Simulation summary

crystal & symmetry & case & method & remark & result & measured \\
\hline
RbLiZn2O3 & P42/mnm & - & DFT-r2SCAN & - & energy of formation -1.69 eV/atom & - \\
In$_2$Se$_3$ & Cc, monoclinic & - & DFT-HSE06 & - & calculated least direct gap 1.48 eV & In2Se3 (phase not stated): smallest direct gap 1.42 eV (direct) \\
YGe$_3$ & Cmcm, orthorhombic & (1 1 1) slab & DFT-r2SCAN & - & work function 3.74 eV & - \\
ilmenite-type MgGeO$_3$ & R$\bar{3}$, rhombohedral & - & an optimally tuned hybrid with spin-orbit coupling & - & calculated band gap 7.11 eV & MgGeO3 (Pbca): optical gap 5.68 eV (polycrystal, 295 K, diffuse reflectance) \\
Ta$_2$CuGa$_3$ & P6$_3$/mmc, hexagonal & (21$\bar{3}$0) slab & DFT-r2SCAN & - & surface energy 1.82 J/m2 & - \\
NOF & P2$_1$/m, monoclinic & - & DFT-HSE06 & - & calculated band gap 4.75 eV & - \\
Ag2BeSiTe4 & I-4 & - & DFT-HSE06 & - & lattice thermal conductivity in its best direction at 300 K by the Boltzmann equation in HSE06 1.95 W/(m K); rise in the lattice thermal conductivity in HSE06 at 300 K with one isotope of each element 0.74 % & - \\
C8N2F4 & C2 & (010) surface & r²SCAN+rVV10 & may be polar & surface energy 0.24 J/m2 & - \\
Ru3Rh7 & P-6m2 & - & DFT-r2SCAN & - & root-mean-square Fermi velocity 4.94 10⁵ m/s; plasma frequency along a 7.98 eV; plasma frequency along b 7.98 eV; plasma frequency along c 5.32 eV & - \\
Nd$_2$MgNiO$_6$ & P2$_1$/c, monoclinic & - & r²SCAN+U & - & energy of formation -2.79 eV/atom & - \\
zinc-blende BeSe & F-43m & - & Boltzmann equation in r²SCAN & - & ratio of the best direction's lattice thermal conductivity to the worst's at 300 K by the Boltzmann equation in r2SCAN 1.00; lattice thermal conductivity in its worst direction at 300 K by the Boltzmann equation in r2SCAN 100.24 W/(m K); mean width of the phonons, as a share of their frequency, in r2SCAN at 300 K 0.2 %; mean lattice thermal conductivity at 300 K by the Boltzmann equation in r2SCAN 100.24 W/(m K) & - \\
Ti$_3$Ru$_4$Si & R$\bar{3}$m, rhombohedral & - & G0W0@r²SCAN & a lower bound & lifetime of electrons at 2 eV by G0W0 32.9 fs; inelastic mean free path of electrons at 2 eV by G0W0 5.5 nm; lifetime of holes at 2 eV by G0W0 32.9 fs; inelastic mean free path of holes at 2 eV by G0W0 8.4 nm & - \\
Zr2Se3S3 & Pm & - & at 0 K, r²SCAN+rVV10 & - & largest clamped Pockels coefficient r 3.53 pm/V; largest clamped n³r 84.4 pm/V; largest clamped n³r over the permittivity along the field 8.77 pm/V & - \\
HfZr$_4$N$_4$ & I4/m, tetragonal & - & DFT-r2SCAN & - & energy of formation -1.74 eV/atom & - \\
AgCdAlTe$_3$ & Cm, monoclinic & - & DFT-HSE06 & - & lattice thermal conductivity in its best direction at 300 K by the Boltzmann equation in HSE06 2.61 W/(m K) & - \\
Hf$_3$Zr$_9$O$_4$ & R32, rhombohedral & - & r²SCAN, for the best-conducting or the mean polarisation & above a zero of ε1 at 0.29 eV that is too damped to count & energy of the lowest plasmon for the best-conducting or the mean polarisation 14.94 eV & - \\